Simulation summary

Q: What does BEEF-vdW give for VBiTe (space group Pmn2₁) (remark: not the ground state)?
A: The formation energy is -0.02 eV per atom.

Task: estimate the PBEsol result for InAlBAs₃ (space group Pmn2₁) (remark: doubtful: the gap is so narrow that the bands may be inverted).
Answer: mean electron effective mass 0.36 electron masses

Task: estimate the SevenNet-l3i5 (machine-learned potential) result for Sr2HfSe4 (space group I4/mmm).
Answer: lowest optical phonon at the zone centre (negative if imaginary) -41.36 cm⁻¹

Task: estimate the PET-OMat-S+D3(BJ) (machine-learned potential) result for Ga₂Al₂BAs₅ (space group R3m) (+0.5% (101̄0) biaxial strain).
Answer: lowest optical phonon at the zone centre (negative if imaginary) 42.97 cm⁻¹

Task: estimate the HSE06 result for Sr2AgSb (space group R-3m).
Answer: calculated smallest direct gap 0.349 eV

Task: estimate the LDA result for MgPtPd₂ (space group P4/mmm).
Answer: volume 14.5 Å³ per atom

Task: estimate the HSE06 result for KNaLiVSe₄ (space group I4̄).
Answer: calculated smallest direct gap 1.905 eV

Q: What does LDA give for TiN (space group Pm3̄m)?
A: The volume is 11.1 Å³ per atom.
In the lab, TiN (Fm-3m) shows a volume of 9.49 Å³/atom (diffraction).

Q: What does WC give for CuAgIn₂S₂Se₂ (space group P1) (remark: doubtful: it includes the strain energy of another functional's geometry)?
A: The energy of mixing from AgInSSe and CuInSSe in the Cc structure is 3.299 meV/atom.

Task: estimate the r²SCAN result for Sr₂Ag₂MgO₂Se₂ (space group I4/mmm) (remark: without LO-TO splitting).
Answer: highest zone-center phonon frequency 502 cm⁻¹

Task: estimate the rVV10 result for ZrSnS₄ (space group P2/m).
Answer: volume 23.5 Å³ per atom

Q: What does revTPSS give for Ba₃GaO (space group Pm3̄m)?
A: The density of states within about 0.2 eV of the Fermi level is 0.984 states/eV per atom.

Q: What does r²SCAN give for Ti₂NbV₂Fe (space group C2/m)?
A: The density is 6.392 g/cm³, the mean distance to the nearest neighbour is 2.580 Å, the lattice constant a is 8.331 Å, the lattice constant b is 5.125 Å, the lattice constant c is 4.917 Å and the β of the conventional cell is 121.0 °.

Task: estimate the PET-OMat-S (machine-learned potential) result for IrGaS (space group Pmn21).
Answer: lowest optical phonon at the zone centre (negative if imaginary) 96.60 cm⁻¹

Q: What does HSE06 give for AcSBr (space group P4/nmm) ([001] axis strained uniaxially by -1.2%)?
A: The calculated band gap is 4.17 eV.

Q: What does r²SCAN give for Zn2GaAl (space group C2/m) (at 16 GPa)?
A: The lowest optical phonon at the zone centre (negative if imaginary) is 98.22 cm⁻¹.